Computed values

DFT (r2SCAN) gives the silver mercury aluminum oxide Ag6HgAl6O13 in P-1, no. 2 a volume per atom of 11.4 Å³ per atom. DFT (r2SCAN) predicts that the (101) surface of NaCu2Si2 in I4/mmm has a workfunction of 3.25 eV. DFT (r2SCAN) gives Gd(OH)Se in P21/m a magnetic moment of 0.00 Bohr magnetons per atom. DFT (r2SCAN) gives Sn2V2Ti7C6N2 in P-3m1, no. 164 a formation enthalpy of -0.94 eV atom⁻¹. DFT (r2SCAN) predicts that MnFeSn4 intermetallic in P4/m, no. 83 has a formation enthalpy of 0.07 eV atom⁻¹. DFT (r2SCAN) predicts that the magnesium palladium boride Mg2Pd6B in P63mc, no. 186 has a density of 8.84 g cm⁻³, an E_hull (compound itself excluded from the hull) of 37 meV/atom, a crystal binding energy relative to isolated atoms of 4.36 eV atom⁻¹ and a D(E_F) of 0.26 per eV per atom. DFT (r2SCAN) predicts that NdTaO4 in C2/c has a formation enthalpy of -3.50 eV atom⁻¹. HSEsol predicts that BaZrO3 in I4/mcm has a magnetic moment of 0.00 Bohr magnetons per atom. DFT (r2SCAN) gives Pt5Cd2AlSi7 in C2/c a formation enthalpy of -0.53 eV atom⁻¹. DFT (r2SCAN) predicts that K4MgAu7 intermetallic in P-3m1, no. 164 has a shear modulus G of 14 GPa and an E of 37 GPa. r²SCAN+rVV10 predicts that zinc-blende ZnO (110) has a semi-local DFT electron affinity (EA) of 5.08 eV and a semi-local DFT ionization potential (IP) of 6.16 eV. As measured, ZnO (P63mc) has an electron affinity of 4.3 eV (n-type) and an ionisation energy of 7.3 eV (n-type, photoelectric emission). GW (G₀W₀@r²SCAN) predicts that Be5CN2 in P63mc has a computed E_gap of 3.30 eV. DFT (r2SCAN) predicts that Ta20C16N4H in P1, no. 1 (treated as non-magnetic) has a formation enthalpy of -0.70 eV atom⁻¹. DFT (r2SCAN) predicts that the yttrium iridium boride YIr4B4 in P42/n, no. 86 (treated as non-magnetic) has a formation enthalpy of -0.62 eV atom⁻¹. RPBE predicts that the (211) surface of molybdenum cobalt boride Mo2CoB2 in Immm, no. 71 (remark: on (211), nearest to B and Co) has a RPBE energy barrier for dissociative chemisorption of N2(g) of 0.54 eV, a RPBE energy barrier for N2 dissociation from the molecularly adsorbed state of 0.99 eV and a N2 dissociation TS energy (RPBE) of 0.54 eV. hybrid DFT (HSE06) predicts that the gallium niobium oxide GaNb7O12 in R3, no. 146 has a computed lowest direct bandgap of 1.73 eV. DFT (r2SCAN) gives ScMg2Ni intermetallic in P4mm, no. 99 a shear modulus G of 32 GPa and an E of 81 GPa. RPBE gives the (310) surface of Ti2Ir3Zn intermetallic in C2/m, no. 12 a ΔE_CO* (RPBE) of -1.74 eV. hybrid DFT (HSE06) gives copper(I) vanadate in C2/c, no. 15 a computed lowest direct bandgap of 2.01 eV, a density of 5.15 g cm⁻³ and an E_hull (compound itself excluded from the hull) of 56 meV/atom. As measured, Cu3VO4 (I-42m) has an optical gap of 1.17 eV (roughly, at an unstated temperature, by diffuse reflectance, on a powder). r²SCAN+rVV10 gives HfGeSe4 in P21/c, no. 14 an incompressibility of 30 GPa. DFT (r2SCAN) gives the iridium platinum aluminum silicide IrPtAlSi3 in R3m, no. 160 a volume per atom of 15.7 Å³ per atom. the study of doping limits (r²SCAN, against HSE06's band edges) gives half-Heusler BiCoZr an E_pin(p-type) − E_VBM of -0.06 eV and an n-type pinning energy below the CBM of -0.27 eV. r²SCAN+U predicts that the copper magnesium nickel oxide CuMg11Ni12O24 in C2/m, no. 12 has a volume per atom of 9.2 Å³ per atom. DFT (r2SCAN) predicts that the (20-25) surface of HoScReOs3 in R3m has a surface energy γ of 2.53 J/m². DFT (r2SCAN) predicts that the (111) surface of beryllium aluminum carbide BeAl2C2 in I-42d, no. 122 (remark: may be polar) has a surface energy γ of 2.33 J/m². DFT (PBEsol) predicts that the aluminum zirconium nitride Al7Zr18N12 in Pmma, no. 51 has a formation enthalpy of -1.43 eV atom⁻¹. r²SCAN+rVV10 gives the (110) surface of cesium calcium oxide Cs2CaO2 in Ibam, no. 72 a surface energy γ of 0.42 J/m². DFT (r2SCAN) predicts that barium metatantalate in P4/m, no. 83 has a density of 7.88 g cm⁻³ and a crystal binding energy relative to isolated atoms of 7.16 eV atom⁻¹. Measurements on BaTa2O6 (hexagonal, P6/mmm) find a density of 7.65 g/cm³ (experimental density). DFT (r2SCAN) predicts that CaBi6O20P4 in P-1, no. 2 has a formation enthalpy of -2.10 eV atom⁻¹. r²SCAN+rVV10 predicts that Mo2SiS6 in Cmm2, no. 35 has a density of 3.43 g cm⁻³, an E_hull (compound itself excluded from the hull) of 72 meV/atom and a crystal binding energy relative to isolated atoms of 4.76 eV atom⁻¹. vdW-DF-cx gives the rubidium strontium telluride Rb2Sr8Te9 in R-3m, no. 166 a volume per atom of 37.8 Å³ per atom. r²SCAN+U gives manganese pyroantimonate in Fd-3m, no. 227 a magnetic moment of 0.00 Bohr magnetons per atom.